formula, symmetry, case, measured, theory, remark, result
CsIn4I5, #87, -, -, PBEsol, -, "frequency of the lowest Γ-point optical mode (negative values denote imaginary frequencies) 12.25 1/cm; ε∞ (isotropic average) 6.515; n_avg (long-wavelength limit, mean over directions) 2.552"
InN (indium nitride), #216, -, InN (P63mc): volume 15.39 Å³/atom (diffraction), r2SCAN+D4, -, average volume per atom 16 Å^3/atom
ZnGa2Te4 (zinc gallium telluride), #111, -, -, PBEsol, doubtful, "ε∞ (isotropic average) 11.42; n_avg (long-wavelength limit, mean over directions) 3.379"
ordered CdSe0.5Te0.5, #115, "-2.25% uniaxial strain along [001], other dimensions held", -, LDA, -, strain-induced change in total energy 3.105 meV atom⁻¹; tension-positive uniaxial stress -1.474 GPa
Rb2AuCuSe2, #12, -, -, PBEsol, -, polycrystalline shear wave velocity 1.188 km s⁻¹; elastic-constant Debye temperature TD 122.9 K
Sc2NiTl, #123, -, -, r2SCAN, -, frequency of the lowest Γ-point optical mode (negative values denote imaginary frequencies) 79.44 1/cm
Cu2C4N2H4IBr, #1, -, -, LDA, doubtful: it includes the strain energy of another functional's geometry, CuC2NH2Br–CuC2NH2I mixing energy (P-1 endmembers as reference) 3.876 meV atom⁻¹
SrCaOTe, #186, -, -, r2SCAN+D3(BJ)-ATM, without LO-TO splitting, top zone-centre optical mode 561 1/cm
ordered AlAs0.75Sb0.25, #38, -, -, HSE12s, -, theoretical lowest direct bandgap 1.449 eV
TiAg5, #123, on the lattice of HfAg5, -, r2SCAN, -, mean nearest-neighbor separation 2.922 Å; avg. NN distance at the Ti site (12 neighbors) 2.930 Å
Cu2CdGeTe4, I-42m, "+1.6% uniaxial strain along [001], other dimensions held", -, AM05, -, strain-induced change in total energy 1.367 meV atom⁻¹; tension-positive uniaxial stress 1.054 GPa
Cs4BeBi2, R-3m, -, -, PBEsol, -, C13 4.91 GPa; C33 26.86 GPa; C44 3.32 GPa; VRH Poisson's ratio 0.318; longitudinal sound speed in the polycrystalline material 1.924 km s⁻¹; polycrystalline shear wave velocity 0.994 km s⁻¹
CdY2Ag, #123, -, -, PBEsol, without LO-TO splitting, top zone-centre optical mode 144 1/cm
ordered MgS0.5Se0.25Te0.25, #6, -, -, PBEsol+D3(BJ), -, average volume per atom 25 Å^3/atom
MgLaCuP2, #156, "-2.4% biaxial strain in the (11-20) plane, other dimensions held", -, r2SCAN, -, mean nearest-neighbor separation 2.530 Å; shortest Cu–neighbor distance in the first coordination shell 2.436 Å; distance from Cu to its farthest first-shell neighbor 2.532 Å
BaZnOSe, #63, -, -, r2SCAN, -, orientation-averaged phonon thermal conductivity at 300 K 2.233 W/mK; mean κ_lat of the monoisotopic crystal at T = 300 K 2.252 W/mK
ordered Ba0.75Ca0.25S, #65, -, -, DD-RSH-CAM+SOC, -, theoretical Eg 3.7 eV
ordered TiGa0.2Al0.8, #123, -, -, PBEsol, -, formation energy -0.4 eV atom⁻¹
LiAgP2, #12, -, -, PET-MAD-S 1.6 (machine-learned potential), -, frequency of the lowest Γ-point optical mode (negative values denote imaginary frequencies) 77.48 1/cm
ordered Mg0.5Cd0.5S0.5Te0.5, #156, -, -, r2SCAN, -, average volume per atom 29 Å^3/atom
Ca4Sn2TeSe5, C2/m, -, -, MACE-MPA-0 (machine-learned potential), -, formation energy -1.4 eV atom⁻¹
InGa5P3As3, #156, -, -, r2SCAN+SOC, -, harmonic average of the effective mass of holes over crystal directions 0.223 m0
La2CoSn, R3m, "+1.6% biaxial strain in the (11-20) plane, other dimensions held", -, r2SCAN, -, frequency of the lowest Γ-point optical mode (negative values denote imaginary frequencies) 86.14 1/cm
LaH2Br, #166, -, -, rVV10, -, average volume per atom 19 Å^3/atom
NaBaTa2O6, #123, -, -, HSE06, without LO-TO splitting, top zone-centre optical mode 770 1/cm
BaFeO3, #221, -1.5% biaxial strain in the (001) plane, -, r2SCAN, -, DOS near EF (about ±0.2 eV) 0.137 states/eV per atom; spin polarization near the Fermi level 58.21 %; largest on-site spin moment 3.429 μ_B; strain-induced change in total energy 4.530 meV atom⁻¹; mean biaxial stress (tension positive) -4.060 GPa
FeMn4, I4/m, at 4 GPa, -, optB86b-vdW, -, magnetic moment 0.0 μB per atom
Ba3SnTe4, Pm-3m, -, -, PBEsol, -, birefringence (ne − no) 0.000
Na2GeN2, #139, "+1.5% biaxial strain in the (100) plane, other dimensions held", -, HSE06, -, mean nearest-neighbor separation 2.000 Å; shortest Ge–neighbor distance in the first coordination shell 1.687 Å; distance from Ge to its farthest first-shell neighbor 1.687 Å
CuBiOTe, #129, -1.5% uniaxial strain along [100], -, HSEsol+SOC, -, strain-induced change in total energy 1.498 meV atom⁻¹; tension-positive uniaxial stress -1.674 GPa
Cs3H2F, #71, -, -, r2SCAN+D3(BJ), -, ε(0) 9
Pd5In, #155, on the lattice of Ag5In, -, r2SCAN, -, mean nearest-neighbor separation 2.915 Å; avg. NN distance at the Pd site (12 neighbors) 2.938 Å